Calculated properties

Within r²SCAN, Zn₂NiCo₂Se₅ in No. 115 is found to have a magnetic moment of 0.00 μB/atom.
Within r²SCAN, Ca₉Sb₂As₄O₂ in No. 87 is found to have a magnetic moment of 0.00 μB/atom.
Within r²SCAN, Ba₂AlF₇ in No. 84 is found to have a magnetic moment of 0.00 μB/atom.
In the lab, MnAs (P63/mmc) shows a saturation moment per atom of 1.725 μB (hexagonal NiAs-type, 4.2 K). hexagonal manganese arsenide was studied in r²SCAN, where its magnetic moment equals 1.83 μB/atom.
Experimentally, Co2FeAl (Fm-3m) has a saturation moment per atom of 1.35 μB (polycrystal, 4.2 K, SQUID magnetometry). Co2FeAl in Fm-3m was studied in r²SCAN, where its magnetic moment equals 1.25 μB/atom.
Within r²SCAN, MnNiAl in No. 123 is found to have a magnetic moment of 0.00 μB/atom.
potassium dithioferrate in No. 119 was studied in r²SCAN, where its magnetic moment equals 0.00 μB/atom.
Within r2SCAN+U, LiFeO2 in P-4n2 is found to have a magnetic moment of 0.00 μB/atom.
Within r2SCAN+U, Fe₃CrO₆ in No. 155 is found to have a magnetic moment of 0.00 μB/atom.
MnFe6PtN2 in I4/mmm was studied in r²SCAN, where its magnetic moment equals 2.07 μB/atom.
Within r2SCAN+U, FeF3 in Pm-3m is found to have a magnetic moment of 0.00 μB/atom.
Within r²SCAN, Mn₄Co₃Ni₂Al₆ in No. 139 is found to have a magnetic moment of 0.03 μB/atom.
RaFe₂AsP in No. 107 was studied in r²SCAN, where its magnetic moment equals 0.00 μB/atom.
In the lab, DyNi4B (P6/mmm) shows a saturation moment per atom of 1.25 μB. Within r²SCAN, DyNi4B in P6/mmm (remark: 4f moments left out) is found to have a magnetic moment of 0.00 μB/atom.
MnNi₃Ga in No. 107 was studied in r²SCAN, where its magnetic moment equals 0.96 μB/atom.